DFT results

1. A15 iron: MEAM (force field) wavenumber of the lowest-lying optical phonon at the Brillouin zone centre (negative if imaginary) 131.2 cm⁻¹
2. Mg2AuAlTe4 (I-42m): PBEsol wavenumber of the lowest-lying optical phonon at the Brillouin zone centre (negative if imaginary) 27.30 cm⁻¹
3. BiAlPAs (R3m): r2SCAN+D3(BJ)-ATM enthalpy of formation -0.10 eV per atom
4. Y2ScRh3Ni6 (C2/m): r2SCAN density ρ 8.510 g/cm³, mean nearest-neighbor separation 2.653 Å, lattice parameter along the a axis 9.517 Å, unit-cell edge length b 5.423 Å, c lattice constant 6.683 Å, lattice parameter β (conventional cell) 91.02 °
5. MnOsAl (P4/nmm): HSE12 computed E_gap 0.00 eV
6. SiSe2 (P21/c): LDA (remark: doubtful: it includes the strain energy of another functional's geometry) enthalpy of formation -0.37 eV per atom [expt.: SiSe2 (Ibam): formation enthalpy -180 kJ/mol (298 K, thermochemical tables)]
7. YIrH6 (R-3m): HSE06 (remark: without LO-TO splitting) top zone-centre optical mode 2229 cm⁻¹
8. Mg2CdO3 (P-3m1), biaxially strained by -1.6% in the (10-10) plane: r2SCAN wavenumber of the lowest-lying optical phonon at the Brillouin zone centre (negative if imaginary) 139.5 cm⁻¹, κl,avg (300 K) 12.11 W m⁻¹ K⁻¹, phonon thermal conductivity κph in the plane normal to c at 300 K 13.41 W m⁻¹ K⁻¹, average κL at 300 K (isotopically pure) 12.55 W m⁻¹ K⁻¹
9. FrNa2AsS4 (I-42m), ε_biax = +2.25% in the (100) plane, all other strains zero: HSE06 computed direct gap Eg,dir 3.356 eV
10. Mg3Hg3Zn2O8 (P4mm): r2SCAN DOS within ~0.4 eV of EF 0.062 states/eV per atom
11. NaRhTe2 (R3m): PET-OMat-S (machine-learned potential) (remark: without LO-TO splitting) top zone-centre optical mode 193 cm⁻¹
12. In4AlAs4Sb (R3m), strained +2.25% in shear between [1-100] and [11-20]: PET-MAD-S 1.6+D3(BJ) (machine-learned potential) wavenumber of the lowest-lying optical phonon at the Brillouin zone centre (negative if imaginary) 29.65 cm⁻¹
13. NiW3B4 (Cm): PBEsol DOS within ~0.4 eV of EF 0.383 states/eV per atom, Voigt–Reuss–Hill shear modulus 130.8 GPa, VRH Young's modulus 343.7 GPa, highest phonon frequency at q = 0 for the cell used in the calculation 761.8 cm⁻¹, Poisson's ratio from the Hill-averaged bulk and shear moduli 0.314, longitudinal sound velocity vl (polycrystalline) 5.931 km s⁻¹
14. Pb2GaNbO6 (P4/mmm): PBEsol wavenumber of the lowest-lying optical phonon at the Brillouin zone centre (negative if imaginary) -123.5 cm⁻¹
15. ZrTa2C (Cmmm): PET-OMat-S (machine-learned potential) wavenumber of the lowest-lying optical phonon at the Brillouin zone centre (negative if imaginary) 123.1 cm⁻¹
16. BaCdO2 (P3_121): HSE06 (remark: doubtful) hole conductivity effective mass (directional harmonic mean) 3.677 m_0